Simulation summary

With r2SCAN meta-GGA, we obtain for HfIr3 (space group Pm-3m) (-1.2% biaxial strain in the (001) plane) a lowest zone-center optical phonon frequency (negative if imaginary) of 133.8 cm-1.

Calculations on IrPd3 (space group Pm-3m) with PET-OMAD-S (machine-learned potential) yield a formation energy per atom of 0.13 eV atom⁻¹.

With PET-OMAD-S (machine-learned potential), we obtain for TaTiC2 (space group R-3m) a bulk modulus B of 261 GPa.

Calculations on zinc-blende CdTe (space group F-43m) (+1% biaxial strain in the (001) plane) with Stillinger-Weber (force field) yield a lowest zone-center optical phonon frequency (negative if imaginary) of 167.8 cm-1.

Calculations on LiC (space group Immm) (+0.8% biaxial strain in the (001) plane) with PET-OMAD-S+D3(BJ) (machine-learned potential) yield an E_strained − E_unstrained of 0.566 meV atom⁻¹ and a mean in-plane stress (negative in compression) of 1.033 GPa.

With DFT (PBEsol), we obtain for cassiterite (stannic oxide) (started as Pnnm) a bulk modulus B of 191 GPa. When it is measured, the bulk modulus is 212.3 GPa (single crystal, 298 K, ultrasonic pulse superposition).

Calculations on ordered Sc0.5Ga0.5N (space group R-3m) with TASK yield a conduction-band effective mass of 0.51 m0.

With DFT (PBEsol), we obtain for L12 hafnium trialuminide (space group Pm-3m) a volume of 16.6 Å³ per atom.

Calculations on MoTaNbC3 (space group I4mm) with MACE-MPA-0 (machine-learned potential) yield a volume of 11.1 Å³ per atom.

Calculations on B1 scandium monosulfide (+2.25% uniaxial strain along [110]) with DFT (PBEsol) (remark: doubtful) yield a ρ(300 K) of 29.9 μΩ cm. In the lab, unstrained ScS (Fm-3m) shows a resistivity of 20 μΩ cm (300 K).

With PBE0@PBE, we obtain for smithsonite (zinc carbonate) (space group R-3c) a computed minimum vertical band gap of 7.717 eV.

Calculations on ZrTa2C3 (space group P-3m1) with r2SCAN meta-GGA yield a formation energy per atom of -0.88 eV atom⁻¹.

With DFT (PBE), we obtain for TaNbC2 (space group P-6m2) an average DOS within approximately ±0.2 eV of the Fermi level of 0.457 states/eV per atom and a Fermi velocity averaged over the Fermi surface of 5.858 10⁵ m/s.

Calculations on body-centered cubic sodium (at 6 GPa) with DFT (PBE) yield an average DOS within approximately ±0.2 eV of the Fermi level of 0.371 states/eV per atom and a Fermi velocity averaged over the Fermi surface of 11.60 10⁵ m/s.

Calculations on Ta2CoNi (space group Pmmm) with DFT (PBEsol) yield a ρ(300 K) of 20.4 μΩ cm.

With DFT (PBE), we obtain for WV2 (space group Fd-3m) an average DOS within approximately ±0.2 eV of the Fermi level of 0.548 states/eV per atom.